Simulation summary

Pd6Zn2B [Fm-3m] | r2SCAN | lattice parameter a 7.966 angstrom | density 10.25 g/cm3 | mean nearest-neighbor separation 2.213 angstrom | minimum distance between any two atoms 2.040 angstrom
HfIrGa5 [P4/mmm] | PBEsol | N(E) within ~0.4 eV of EF 0.366 states/eV per atom | shear modulus (VRH average) 49.30 GPa | Young's modulus E in the Hill approximation 131.1 GPa | elastic stiffness coefficient c11 206.8 GPa | elastic stiffness coefficient c12 63.62 GPa | elastic stiffness coefficient c13 104.4 GPa
Ba2SrS3 [P-3m1] | r2SCAN | calculated lowest direct band-gap energy E_dir 2.848 eV
Ta₆MoC₇ [C2/m, monoclinic], substitutional vanadium on the Ta site (site 1 of 3), sublattice concentration 1/18 | r²SCAN+SOC (remark: doubtful: it includes the strain energy of another functional's geometry) | energy of substitution 0.4 eV
MgV₂O₄ [I4₁/amd, tetragonal], substitutional Nb on the Mg site (Nb_Mg), sublattice concentration 1/4 | HSE06 (remark: not the ground state) | total magnetization of the cell 19 μB | max. atomic spin moment ms 1.872 μB
(001) HfB₁₂ surface [Fm-3m, cubic], slab thickness = 11.0 Å | PET-OMAD-S (machine-learned potential) | E_surf 3.5 J/m²
CeRu₂P₂ [I4/mmm, tetragonal], neutral Ce vacancy (V_Ce), 25-atom cell, chemical potentials of the pure elements | r2SCAN (remark: doubtful: it includes the strain energy of another functional's geometry) | formation energy E_f 3.2 eV
Ba₂Au₃Ge [Pmm2, orthorhombic], substitutional Pd on the Au site (Pd_Au) (next to 3 Au), dopant: Pd, 4.17% | r2SCAN | N(E) within ~0.4 eV of EF 0.493 states/eV per atom
MnAu2Zn, (110) film, about 9 Å thick, with Pt for the outermost Au | PBEsol | N(E) within ~0.2 eV of EF 0.478 states/eV per atom | spin polarization around the Fermi energy -20.86 % | max. atomic spin moment ms 4.137 μB
MgLaCu2Al [I-4m2] | HSE06 | N(E) within ~0.2 eV of EF 0.665 states/eV per atom
(11-20) InMnVF₆ surface [P312, trigonal], slab thickness = 11.0 Å | PBEsol | E_surf 0.4 J/m²
Sc2Mn2CSi2 [I4/mmm], (100) surface, 5.7 Å film | HSE06 | calculated VBM–CBM gap 0.0 eV
Zr₃Se₄, (001) thin film, ca. 12 Å thick, outermost selenium exchanged for sulfur | LDA | N(E) within ~0.2 eV of EF 0.408 states/eV per atom
Fe5Ni [P-1] | SevenNet-0 (machine-learned potential) | shear modulus (VRH average) 50.94 GPa | Young's modulus E in the Hill approximation 136.3 GPa | Voigt-Reuss-Hill Poisson ratio ν_VRH 0.338 | polycrystalline longitudinal sound velocity 5.094 km/s | vt (polycrystal) 2.521 km/s | θD from elastic constants 371.4 K
low cristobalite (SiO₂), (001) facet, slab thickness = 8.8 Å | PBEsol | calculated lowest direct band-gap energy E_dir 3.650 eV [observed: bulk SiO2 (P42/mnm): optical gap = 8.75 eV (single crystal, 290 K, optical absorption threshold)]
CrFePt₆ [P4/mmm, tetragonal] | r2SCAN | N(E) within ~0.4 eV of EF 0.921 states/eV per atom | spin polarization around the Fermi energy 29.06 % | max. atomic spin moment ms 3.549 μB